crystal, space group, case, theory, result, expt.
Sr2BN2Cl, R-3m, -, GGA-PBEsol, elastic constant C33 75.42 GPa; elastic constant C44 11.72 GPa; Poisson's ratio (Hill average) 0.348; longitudinal speed of sound in a polycrystal 4.670 km/s; transverse speed of sound in a polycrystal 2.256 km/s; elastic Debye temperature 277.0 K, -
WSiC2, P63mc, -, GGA-PBEsol, elastic constant C33 486.4 GPa; elastic constant C44 82.60 GPa, -
scandium aluminum oxide (ScAlO₃), R32, -, r²SCAN, elastic constant C33 339.3 GPa; elastic constant C44 108.0 GPa; Poisson's ratio (Hill average) 0.281; longitudinal speed of sound in a polycrystal 9.644 km/s; transverse speed of sound in a polycrystal 5.322 km/s; elastic Debye temperature 817.9 K, "ScAlO3 (Pnma): transverse speed of sound = 4.86 km/s (polycrystal, bulk density 4.15 g/cm3); ScAlO3 (perovskite, Pnma): longitudinal speed of sound = 10.08 km/s (isotropic aggregate)"
Br2 I1 Rb1 Sn1, P4/mmm, -, PBE+D3(BJ), elastic constant C33 46.60 GPa; elastic constant C44 3.90 GPa, -
calcium cadmium arsenide (CaCd₂As₂), P3̄m1, using the CaCd₂P₂ cell parameters, GGA-PBE, elastic constant C33 102.7 GPa; elastic constant C44 33.72 GPa; Poisson's ratio (Hill average) 0.292; longitudinal speed of sound in a polycrystal 4.406 km/s; transverse speed of sound in a polycrystal 2.389 km/s; elastic Debye temperature 279.9 K, -
6H-SiC, P6₃mc, initially P63mc, GGA-PBE, elastic constant C33 531.5 GPa; elastic constant C44 158.6 GPa, "C33 = 553 GPa (6H), C44 = 168 GPa (6H, 300 K, ultrasonic resonance)"
ZrB2, P6/mmm, on the lattice of TaB2, GGA-PBEsol, elastic constant C33 652.1 GPa; elastic constant C44 372.4 GPa; Poisson's ratio (Hill average) 0.174; longitudinal speed of sound in a polycrystal 10.73 km/s; transverse speed of sound in a polycrystal 6.742 km/s; elastic Debye temperature 1061 K, "unstrained ZrB2 (P6/mmm): C33 = 436.1 GPa (single crystal, 300 K), Poisson's ratio = 0.144 (298 K), Debye temperature = 585 K; unstrained ZrB2 (hexagonal, P6/mmm): C44 = 248 GPa"
C2 Hf1 Si1, P3m1, -, r²SCAN, elastic constant C33 359.8 GPa; elastic constant C44 21.44 GPa; Poisson's ratio (Hill average) 0.352, -
Br1 Cs2 I1, P4/mmm, -, BLYP, elastic constant C33 22.02 GPa; elastic constant C44 2.99 GPa, -
KTiPBr2, P-6m2, -, GGA-PBEsol, elastic constant C33 79.31 GPa; elastic constant C44 20.78 GPa; Poisson's ratio (Hill average) 0.404, -
WZ InP, -, -, PBE+D3(BJ), elastic constant C33 127.3 GPa; elastic constant C44 25.11 GPa, -
ilmenite-type NaNbO₃, R3̄, -, PBE+D3(BJ)-ATM, elastic constant C33 99.47 GPa; elastic constant C44 29.40 GPa; Poisson's ratio (Hill average) 0.290; longitudinal speed of sound in a polycrystal 5.730 km/s; transverse speed of sound in a polycrystal 3.115 km/s; elastic Debye temperature 441.4 K, -